Within LDA, InAl2Sb2As in Imm2 is found to have a theoretical minimum direct energy gap of 0.602 eV.
YScAl4N6 in Cm (+1.5% biaxial strain in the (001) plane) was studied in r²SCAN, where its theoretical minimum direct energy gap equals 2.088 eV.
Within WC, MoW$_{3}$O$_{12}$ in P4/mmm is found to have a theoretical minimum direct energy gap of 0.271 eV.
Mo$_{4}$S$_{5}$Se$_{3}$ in Cm (biaxially strained by -3.6% in the (100) plane) was studied in HSE06@PBE, where its theoretical minimum direct energy gap equals 1.569 eV.
GaInCu$_{2}$O$_{4}$ in P2/m was studied in WC, where its theoretical minimum direct energy gap equals 0.591 eV.
Within HSE06@PBE, Ga$_{2}$TeSe in P3m1 ((0001)-plane biaxial strain: +1.6%, cell clamped out of plane) is found to have a theoretical minimum direct energy gap of 0.672 eV. Experimentally, GaTe0.5Se0.5 (alloy, monoclinic, C2/m) has a band gap of 1.8 eV (nanostructure, photoluminescence).
MgGeO$_{2}$ in P4mm (under 1.5 GPa pressure) was studied in rev-vdW-DF2, where its theoretical minimum direct energy gap equals 2.030 eV.
Within RPBE, 3C-SiC ((111)-plane biaxial strain: +2%, cell clamped out of plane) is found to have a theoretical minimum direct energy gap of 4.453 eV. In the lab, unstrained SiC (cubic, F-43m) shows a smallest direct gap of 6.0 eV (300 K).
Within GW (G₀W₀@LDA), BN in P63/mmc (started as NiAs type) is found to have a theoretical minimum direct energy gap of 5.888 eV. When BN (hexagonal (layered), P63/mmc) is measured, the smallest direct gap is 6.42 eV (film, 300 K, photocurrent excitation spectroscopy).
Within HSE06@PBE, MgSiSb$_{2}$ in Pna2$_{1}$ is found to have a theoretical minimum direct energy gap of 1.528 eV.
PbGeSe$_{2}$ in P4mm was studied in PBEsol0, where its theoretical minimum direct energy gap equals 1.671 eV.
2H-InCuO$_{2}$ was studied in GW (G₀W₀@PBE), where its theoretical minimum direct energy gap equals 1.935 eV.
Zn2HfSnN4 in Pc was studied in HSEsol, where its theoretical minimum direct energy gap equals 2.318 eV.
Within PBE, Mg2PCl in R3m (-2.4% biaxial strain in the (0001) plane) is found to have a theoretical minimum direct energy gap of 0.192 eV.
bismoclite (BiOCl) (ε_[110] = +4.5%, uniaxial) was studied in HSE06@PBE, where its theoretical minimum direct energy gap equals 3.682 eV. As measured, unstrained BiOCl (P4/nmm) has a smallest direct gap of 3.5 eV (298 K, optical absorption).
Within HSE06@PBE, antifluorite Na$_{2}$S is found to have a theoretical minimum direct energy gap of 3.387 eV.
MoWS$_{2}$Se$_{2}$ in Pm was studied in PBE+D3(BJ), where its theoretical minimum direct energy gap equals 1.151 eV. As measured, MoWS2Se2 (alloy, P63/mmc) has an optical gap of 1.74 eV (nanostructure, UV-Vis absorbance).
Within HSE06, rock-salt CsBr in Fm-3m is found to have a theoretical minimum direct energy gap of 5.622 eV. Experimentally, CsBr (Pm-3m) has a band gap of 7.3 eV.
Within HSE06, Bi$_{4}$GeTe$_{7}$ in P$\bar{3}$m1 is found to have a theoretical minimum direct energy gap of 0.911 eV. As measured, Bi4GeTe7 (P-3m1) has a band gap of 0.21 eV (powder, temperature dependence of resistivity in the intrinsic region).
Cd2SnMgO4 in Pmm2 was studied in PBE0@PBE, where its theoretical minimum direct energy gap equals 3.243 eV.
Within PBEsol, Li$_{2}$GeWO$_{6}$ in P4/m is found to have a theoretical minimum direct energy gap of 2.259 eV.
TiSi$_{2}$O$_{6}$ in C222 (under 6 GPa pressure) was studied in HSE06, where its theoretical minimum direct energy gap equals 6.284 eV.
TaScBa$_{2}$O$_{6}$ in Pmm2 was studied in HSE06, where its theoretical minimum direct energy gap equals 2.635 eV. In the lab, TaScBa2O6 (Fm-3m) shows a band gap of 4.66 eV (powder, diffuse reflectance).
Within HSE06@PBE, ZrHfBa$_{2}$O$_{6}$ in P4/mmm (ε_[110] = -1%, uniaxial) is found to have a theoretical minimum direct energy gap of 5.320 eV.
Within LDA, BiHfSrKO$_{6}$ in F$\bar{4}$3m (biaxially strained by +2.25% in the (001) plane) is found to have a theoretical minimum direct energy gap of 1.162 eV.
Within HSE06@PBE, In3GaSe4 in Cm (+2.4% uniaxial strain along [010]) is found to have a theoretical minimum direct energy gap of 0.623 eV.
Within PBEsol, a nanosheet of MoSSe (uniaxially strained in-plane by +1%, normal to a shortest lattice vector) is found to have a theoretical minimum direct energy gap of 1.645 eV.
Ti$_{2}$BiNaO$_{6}$ in P4mm was studied in GW (G₀W₀@PBE), where its theoretical minimum direct energy gap equals 4.088 eV. Experimentally, Bi0.5Na0.5TiO3 (rhombohedral perovskite, R3c) has a band gap of 3.3 eV.
Within GLLB-SC, P-AuBr is found to have a theoretical minimum direct energy gap of 2.590 eV.
Within GLLB-SC, ZrPtS4 in P2/m is found to have a theoretical minimum direct energy gap of 1.326 eV.
β-Ge3N4 in P63/m (started as P63) was studied in HSE06@PBE, where its theoretical minimum direct energy gap equals 3.630 eV.
A nanosheet of SnZnBr$_{6}$ (in-plane strain: +1%, biaxial) was studied in PW91, where its theoretical minimum direct energy gap equals 2.058 eV.